Calculations on tetragonal Sc4NiIr3 [I4/mmm, #139] with vdW-DF yield a computed band-gap energy of 0.00 eV. With PBEsol, we obtain for Ni3In [Pm-3m] (-1.2% uniaxial strain along [001]) a computed band-gap energy of 0.00 eV. Experimentally, unstrained Ni3In (P63/mmc) has a band gap of 0 eV (a metal, no gap). Calculations on tetragonal Ru2PtAl3 [P4/mmm, #123] with HSE06 yield a computed band-gap energy of 0.00 eV. Calculations on h-BN [P63/mmc] (+1.2% uniaxial strain along [1-100]) with B3PW91 yield a computed band-gap energy of 5.77 eV. Experimentally, unstrained BN (hexagonal, P63/mmc) has a band gap of 6.4 eV (approximate). With r2SCAN+D3(BJ), we obtain for Cd4Zn3S6Se [R3m] (at 4 GPa) a computed band-gap energy of 1.34 eV. With WC, we obtain for Rb4Au4Se2TeS [Imm2] (at 6 GPa) a computed band-gap energy of 1.74 eV. Calculations on HgPbSSe [P63mc] with TASK yield a computed band-gap energy of 1.36 eV. With PBEsol+DMFT, we obtain for BaRh2Ge2 [I4/mmm] (on the lattice of BaAg2Ge2) a computed band-gap energy of 0.00 eV. With HSE06, we obtain for tetragonal Li2ZnGeS4 [I-42m, #121] a computed band-gap energy of 3.38 eV. In experiments on Li2ZnGeS4 (α, orthorhombic), the band gap is 4.07 eV. With HSE12s, we obtain for tetragonal IrPtNi2Ge2 [P4mm, #99] a computed band-gap energy of 0.00 eV. Calculations on orthorhombic Ba2WO5 [Pnma, #62] (uniaxially strained by +2% along [001]) with DSH yield a computed band-gap energy of 5.50 eV. Experiment gives unstrained Ba2WO5 (Pnma) a band gap of 3.9 eV (powder, UV-vis diffuse reflectance). Calculations on In4Ga3AlAs8 [P-4m2] (on the lattice of In4Ga3AlSb8) with rev-vdW-DF2 yield a computed band-gap energy of 0.00 eV. Calculations on ε-Cu3Sn [Pmmn, #59] (applied [010]–[100] shear of +1.5%) with BEEF-vdW yield a computed band-gap energy of 0.00 eV. In experiments on unstrained Cu3Sn (Cmcm), the band gap is 0 eV (metallic, no gap). Calculations on Li2O [P42/mnm] with LDA yield a computed band-gap energy of 3.46 eV. Experiment gives Li2O (Fm-3m) an optical gap of 6.6 eV (optical absorption). With LDA, we obtain for R-niobium pentoxide a computed band-gap energy of 1.89 eV. Experiment gives Nb2O5 (phase not stated) a band gap of 3.49 eV. Calculations on triclinic ordered Si0.5Ge0.5O2 [P1, #1] ((100) plane strained biaxially by +1%, remaining dimensions unchanged) with HSE06 yield a computed band-gap energy of 6.38 eV.